Ca2Au5Zn4 (Immm) was studied in r²SCAN, where its mean Bader basin volume (Ca) equals 14.7 Å³, its mean Bader basin volume (Au) equals 25.8 Å³ and its mean Bader basin volume (Zn) equals 15.3 Å³.
Within r²SCAN, NiPd3Te2 (Ibam) is found to have a states at the Fermi level of 0.67 per eV per atom.
orthorhombic YCeS₃ (Pnma) was studied in r²SCAN, where its other spins edge below the valence band top equals 1.09 eV and its other spins edge above the conduction band bottom equals 0.01 eV.
TiNiPdIn (F-43m) was studied in r²SCAN, where its elastic constant (C11) equals 179 GPa, its elastic constant (C12) equals 149 GPa and its elastic constant (C44) equals 61.6 GPa.
Within r2SCAN+rVV10, rhombohedral HgY₂I₂ (R-3m) is found to have a calculated band gap of 0.0 eV.
Within r2SCAN+U, double perovskite CeNaCs₂Cl₆ is found to have a mean Bader charge (Cs) of 0.90 e, a mean Bader charge (Na) of 0.88 e, a mean Bader charge (Ce) of 2.07 e and a mean Bader charge (Cl) of -0.79 e.
Within r²SCAN, hexagonal Cu₆La₂Sr (P6/mmm) is found to have an energy of formation of -0.1 eV per atom.
tetragonal InRuNi₂C (P4/mmm) was studied in r²SCAN, where its nearest neighbours (Ni–C) equals 1.95 Å, its nearest neighbours (Ru–C) equals 1.99 Å and its nearest neighbours (Ru–In) equals 2.76 Å.
Within r2SCAN+rVV10, Na2NbBr6 (R-3) is found to have a hole mass (in the ab plane) of 5.3 m_e and a hole mass (along c) of 2.9 m_e.
Within r²SCAN, TaNbWMn (F-43m) is found to have a states at the Fermi level per eV per atom of its element (Ta 5d) of 0.24, a states at the Fermi level per eV per atom of its element (Nb 4d) of 0.24, a states at the Fermi level per eV per atom of its element (W 5d) of 0.29 and a states at the Fermi level per eV per atom of its element (Mn 3d) of 0.57.
tetragonal CrInMgO₄ (P4₁22) was studied in r2SCAN+U, where its nearest neighbours (Mg–O) equals 1.99 Å, its nearest neighbours (Cr–O) equals 2.00 Å and its nearest neighbours (In–O) equals 2.16 Å.
Within r²SCAN, tetragonal ZnFeCaP (P4/nmm) is found to have a states at the Fermi level per eV per atom of its element (Ca 3d) of 0.43, a states at the Fermi level per eV per atom of its element (Fe 3d) of 0.82, a states at the Fermi level per eV per atom of its element (Zn 3d) of 0.007 and a states at the Fermi level per eV per atom of its element (P 3p) of 0.15.
tetragonal Ga₂IrNiCa (I-4m2) was studied in r²SCAN, where its reflectance (450 nm) equals 47 %, its reflectance (550 nm) equals 59 %, its reflectance (633 nm) equals 56 % and its reflectance (650 nm) equals 55 %.
orthorhombic CrB (Cmcm) was studied in r²SCAN, where its bulk modulus equals 285 GPa. In experiments on it, the bulk modulus is 269 GPa (powder, X-ray diffraction under hydrostatic compression).
monoclinic TaBiBa₂O₆ was studied in r²SCAN, where its mean electron mass equals 0.56 electron masses.
beta-AgMgSb (P4/nmm) was studied in r²SCAN, where its mean interband ε2 from 800 to 2500 nm equals 4.5.